{"formula": "GaTiLa2O6", "sg": "P4/mmm", "case": "under an applied pressure of 5 GPa", "xc": "HSE06", "largest spin moment on one atom [μB]": 0.489}
{"formula": "CaMnSSe", "sg": "Cm", "case": "-1.6% uniaxial strain along [100]", "xc": "AM05", "largest spin moment on one atom [μB]": 4.242}
{"formula": "Nd2O2Se", "sg": "P-3m1", "xc": "PBEsol", "largest spin moment on one atom [μB]": 2.835}
{"formula": "ordered MnS0.5Se0.5", "sg": "P3m1", "xc": "PBE", "largest spin moment on one atom [μB]": 4.246}
{"formula": "Na6VMn2F18", "sg": "P-3m1", "xc": "r2SCAN", "largest spin moment on one atom [μB]": 2.820}
{"formula": "BaNbMn4O8", "sg": "P4/m", "xc": "PBE+U", "largest spin moment on one atom [μB]": 4.090}
{"formula": "Sr2CaMn2O7", "sg": "Cmcm", "xc": "r2SCAN", "largest spin moment on one atom [μB]": 2.760}
{"formula": "FePb2TaO6", "sg": "Fm-3m", "case": "on the lattice of ScPb2TaO6", "xc": "PBE", "largest spin moment on one atom [μB]": 4.019, "experiment": "unstrained FePb2TaO6 (alloy, R3m): ordered moment 3.08 μB (for Fe, 10 K, neutron powder diffraction)"}
{"formula": "Ga3Co8Fe4Si", "sg": "R-3m", "xc": "PBE", "largest spin moment on one atom [μB]": 2.830}
{"formula": "CuV2O6", "sg": "P-1", "case": "-0.75% biaxial strain in the (010) plane", "xc": "PBEsol", "largest spin moment on one atom [μB]": 0.555, "energy relative to the unstrained cell [meV/atom]": 1.368, "experiment": "CuV2O6 (P-1): ordered moment 0.72 μB (for Cu, assuming one of two possible magnetic structures, extrapolated to 0 K, by neutron diffraction, on a powder)"}
{"formula": "NiZnAg2F7", "sg": "Imma", "xc": "r2SCAN", "largest spin moment on one atom [μB]": 1.810}
{"formula": "K3VO3F2", "sg": "Fmm2", "xc": "PBE+U", "largest spin moment on one atom [μB]": 0.000}
{"formula": "CrKAs2O7", "sg": "C2", "case": "(001) in-plane biaxial strain of -3%", "xc": "PBEsol", "remark": "doubtful: the cells may differ in a second way, such as a distortion that only some of them made, so their differences needn't come from the stated change", "largest spin moment on one atom [μB]": 2.755, "energy relative to the unstrained cell [meV/atom]": 5.776, "mean in-plane stress, positive in tension [GPa]": -1.465}
{"formula": "CoCdLiF6", "sg": "P-31c", "case": "FM state", "xc": "rSCAN", "largest spin moment on one atom [μB]": 3.210}
{"formula": "WMn3O6", "sg": "R3", "xc": "PBEsol", "largest spin moment on one atom [μB]": 4.212, "experiment": "ordered moment 4.4 μB (Ni3TeO6-type, for Mn, 5 K, neutron powder diffraction)"}
{"formula": "SnCo3PtS2", "sg": "R-3m", "case": "under uniaxial strain of -0.8% in the [0001] direction", "xc": "PBEsol", "largest spin moment on one atom [μB]": 0.778, "energy relative to the unstrained cell [meV/atom]": 0.574, "uniaxial stress, positive in tension [GPa]": -1.288}